MoWV2Se8 (P-6m2) by rev-vdW-DF2 -> D_calc 6.910 g/cm3, mean nearest-neighbour distance 2.517 Å, a 3.311 Å, c-axis lattice parameter 25.66 Å, average nearest-neighbor distance at the 3-coordinate Se site 2.517 Å
Pd8PI (P-4), -2% uniaxial strain along [110] by DFT-PBE -> DOS within ~0.2 eV of E_F 0.462 states/eV per atom, energy relative to the unstrained structure 2.219 meV/atom, uniaxial stress (tension positive) -2.174 GPa
orthorhombic tridymite (silica) (C2221), -1.2% uniaxial strain along [100] by DFT-PBE -> mean atomic volume 15 Å³/atom [observed: unstrained SiO2 (C2221): volume 15.08 Å³/atom (diffraction)]
Pb3Y (Pm-3m) by DFT-PBEsol (remark: doubtful) -> DOS within ~0.2 eV of E_F 0.536 states/eV per atom
titanium orthosilicate (TiSiO4) (Cmmm) by PET-OMat-S+D3(BJ) (machine-learned potential) -> mean atomic volume 9 Å³/atom
chalcopyrite zinc germanium phosphide (I-42d), -3% biaxial strain in the (001) plane by AM05 -> directionally averaged hole effective mass (harmonic mean) 0.200 m_e [observed: unstrained ZnGeP2 (chalcopyrite, I-42d): hole mass 0.5 m_e]
zirconium nickel tin half-Heusler, -1% biaxial strain in the (001) plane by PET-MAD-S 1.6 (machine-learned potential) -> lowest optical-branch frequency at the BZ center (negative for an imaginary mode) 191.8 cm^-1
Sc2AlN3 (Immm), +1% uniaxial strain along [001] by DFT-PBE -> longest Sc bond length in the first coordination shell 2.272 Å, average strain perpendicular to the loading direction -0.199 %
In3GaSe3S (P3m1) by PET-OMAD-S+D3(BJ) (machine-learned potential) -> G_H 17.62 GPa, Young's modulus (Voigt–Reuss–Hill average) 45.51 GPa, c11 75.91 GPa, c12 27.61 GPa, c13 17.44 GPa, c33 56.24 GPa
VLi8O6 (R-3), +0.75% biaxial strain in the (0001) plane by DFT-PBEsol -> total magnetic moment per atom 0.1 μB per atom
AlInPSb (P3m1) by DFT-PBE -> lowest optical-branch frequency at the BZ center (negative for an imaginary mode) 46.05 cm^-1
CoSrSeO2 (P4/mmm) by DFT-PBE -> mean atomic volume 16 Å³/atom
InCuAgNi3 (P-6m2), at 2.5 GPa by SevenNet-0 (machine-learned potential) -> mean atomic volume 14 Å³/atom
GeBiSbTe4 (R3m) by DFT (LDA) (remark: doubtful) -> DOS within ~0.2 eV of E_F 0.232 states/eV per atom
RbO4I (F-43m) by DFT-PBE -> CBM effective mass 0.64 m_e
Ti3ZrSr4O12 (Pmmm), -0.5% biaxial strain in the (010) plane by PET-MAD-S 1.6 (machine-learned potential) -> mean atomic volume 12 Å³/atom
Zr2Pb2Se3Te3 (Amm2) by DFT-r2SCAN (remark: doubtful: the k-mesh, or the interpolation on it, may be too coarse) -> DOS within ~0.2 eV of E_F 0.177 states/eV per atom
ordered Cd0.5Hg0.5I2 (P-4m2) by DFT (LDA) (remark: without LO-TO splitting) -> highest phonon wavenumber at q = 0 (without LO–TO splitting) 170 cm^-1
ordered ReSe1.5S0.5, isolated sheet, -0.75% biaxial strain in its plane by DFT-PBE -> calculated min. direct gap 1.414 eV
iron(II) selenate (FeSeO4) (Cmcm) by DFT-r2SCAN (remark: not the ground state) -> DOS within ~0.4 eV of E_F 0.209 states/eV per atom, DOS spin polarization near E_F 57.49 %, maximum site-projected spin moment 3.259 μ_B
AlYLa2O6 (P4/mmm), on the lattice of La2RuAlO6 by DFT-PBEsol -> mean nearest-neighbour distance 2.016 Å, average nearest-neighbor distance at the 6-coordinate Y site 1.986 Å
Ta2HfC3 (I4/mmm), +0.8% uniaxial strain along [100] by DFT-PBEsol -> mean atomic volume 11 Å³/atom
nickel tungstate (NiWO4) (P2/c), -0.75% uniaxial strain along [001] by PBEsol+U -> CBM effective mass 1.20 m_e
rutile GeO2 (P42/mnm), +2.4% biaxial strain in the (001) plane by PBE0 -> calculated bandgap energy 3.6 eV [observed: unstrained GeO2 (rutile, P42/mnm): band gap 4.68 eV (10 K, optical absorption)]
GaIn2AlO6 (R3), on the lattice of ScIn2GaO6 by DFT-PBE (remark: without LO-TO splitting) -> highest phonon wavenumber at q = 0 (without LO–TO splitting) 563 cm^-1
AlZrB4 (Pmmm), -1% biaxial strain in the (001) plane by DFT-PBE -> mean atomic volume 9 Å³/atom
sodium oxide (Na2O) (Pn-3m) by PBE0 -> calculated min. direct gap 2.508 eV
TiF2Cl2 (Cmmm), +1% biaxial strain in the (010) plane, other dimensions held by r²SCAN+D3(BJ) (remark: doubtful) -> CBM effective mass 1.55 m_e
ordered Mg0.5Zn0.5O (P3m1), -2% uniaxial strain along [0001] by DFT-PBE -> calculated bandgap energy 1.8 eV [observed: Mg0.5Zn0.5O (alloy): band gap 4.5 eV (film)]
La2FeCoSi2 (P-4m2), -1.5% biaxial strain in the (100) plane by PET-OMat-S (machine-learned potential) -> mean atomic volume 19 Å³/atom
ordered Ta0.75Nb0.25C (Cmmm) by r²SCAN+rVV10 (remark: doubtful: it includes the strain energy of another functional's geometry) -> ΔE_f -0.7 eV per atom
rock-salt chromium nitride by rSCAN (remark: not the ground state) -> total magnetic moment per atom 1.4 μB per atom